First-principles data

formula  space group  system  functional  remark  result  lab value
orthorhombic WAs  Cmcm, no. 63  -  LDA  -  density of states within about 0.4 eV of the Fermi level 0.559 states/eV per atom  -
gamma-tungsten oxide (W18O49)  -  biaxially strained by +1.5% in the (001) plane, cell otherwise fixed  r²SCAN+SOC  -  density of states within about 0.4 eV of the Fermi level 0.189 states/eV per atom; energy relative to the unstrained cell 10.30 meV/atom; mean in-plane stress, positive in tension 8.091 GPa  -
Sr2CuMnO3Se  P4/nmm  -  r²SCAN  -  density of states within about 0.4 eV of the Fermi level 0.210 states/eV per atom; spin polarisation near the Fermi level 63.43 %; largest spin moment on one atom 3.681 μB  ordered moment 3.76 μB (for Mn, neutron powder diffraction)
hexagonal AlB2Sb3  P63mc, no. 186  -  LDA  -  density of states within about 0.4 eV of the Fermi level 0.155 states/eV per atom  -
monoclinic PtFeP6  C2/m, no. 12  -  BLYP  -  density of states within about 0.4 eV of the Fermi level 0.093 states/eV per atom  -
monoclinic Ni8Fe2Mn  C2/m, no. 12  +3.6% [100] uniaxial strain  r²SCAN  -  density of states within about 0.4 eV of the Fermi level 0.759 states/eV per atom; spin polarisation near the Fermi level -60.87 %; largest spin moment on one atom 3.576 μB  -
monoclinic NiPdNa2O4  P2/m, no. 10  parallel (FM) spin order  LDA  -  density of states within about 0.4 eV of the Fermi level 0.391 states/eV per atom; spin polarisation near the Fermi level 28.05 %; largest spin moment on one atom 1.346 μB  -
monoclinic Sc2Fe2CSn2  C2/m, no. 12  AFM, alternating (010) planes  MVS  -  density of states within about 0.4 eV of the Fermi level 0.614 states/eV per atom; largest spin moment on one atom 2.684 μB  -
monoclinic Al4Cu2MoNb  C2, no. 5  -  BEEF-vdW  -  density of states within about 0.4 eV of the Fermi level 0.631 states/eV per atom  -
trigonal VTa3C2P2  P-3m1, no. 164  -  LDA  -  density of states within about 0.4 eV of the Fermi level 0.378 states/eV per atom  -
trigonal ZrNb2Ba3O9  P-3m1, no. 164  -  vdW-DF-cx  -  density of states within about 0.4 eV of the Fermi level 0.234 states/eV per atom  -
cubic TaPbO3  Pm-3m, no. 221  -  LDA  -  density of states within about 0.4 eV of the Fermi level 0.386 states/eV per atom  -
monoclinic Hg3Sn3Se2Te4  C2/m, no. 12  C2/m-ordered, unlike-pair fraction 33%  MS0  -  density of states within about 0.4 eV of the Fermi level 0.417 states/eV per atom  -
tetragonal titanium nitride  I4/mmm, no. 139  -  HSE06  -  density of states within about 0.4 eV of the Fermi level 0.314 states/eV per atom  -
Sr3Ta2TiO9  P-3m1  -0.8% uniaxial strain along [11-20]  PBEsol+D3(BJ)-ATM  -  density of states within about 0.4 eV of the Fermi level 0.213 states/eV per atom; energy relative to the unstrained cell 0.570 meV/atom; uniaxial stress, positive in tension -1.836 GPa  -
tetragonal TaW2SiMo2  I4/mmm, no. 139  -  GGA-PBEsol  -  density of states within about 0.4 eV of the Fermi level 0.698 states/eV per atom  -
rhombohedral Co9LuHf2  R-3m, no. 166  -  r²SCAN  doubtful: the cells may be in different spin or electronic states, so their differences needn't come from the stated change  density of states within about 0.4 eV of the Fermi level 1.012 states/eV per atom  -
Pb4Ge7C5  Pm  at 5 GPa  HSE06  -  density of states within about 0.4 eV of the Fermi level 0.192 states/eV per atom  -
orthorhombic Ni7PdPtRu3  Pmmm, no. 47  -  r²SCAN  -  density of states within about 0.4 eV of the Fermi level 1.663 states/eV per atom  -
TaRe3Se6Te2  P-6m2  -  rev-vdW-DF2  -  density of states within about 0.4 eV of the Fermi level 0.827 states/eV per atom; spin polarisation near the Fermi level 1.24 %; largest spin moment on one atom 0.082 μB  -
cubic CuCo4Se8  F-43m, no. 216  -  SCAN  -  density of states within about 0.4 eV of the Fermi level 0.455 states/eV per atom  -
orthorhombic AlNi6Mg5  Immm, no. 71  -  r²SCAN  -  density of states within about 0.4 eV of the Fermi level 0.502 states/eV per atom  -
monoclinic Sn2Au5Cu5  P2, no. 3  10 GPa  GGA-PBEsol  -  density of states within about 0.4 eV of the Fermi level 0.278 states/eV per atom  -
LiZrPdGa  P-43m  on the lattice of LiZrPdAl  r²SCAN  -  density of states within about 0.4 eV of the Fermi level 0.264 states/eV per atom  -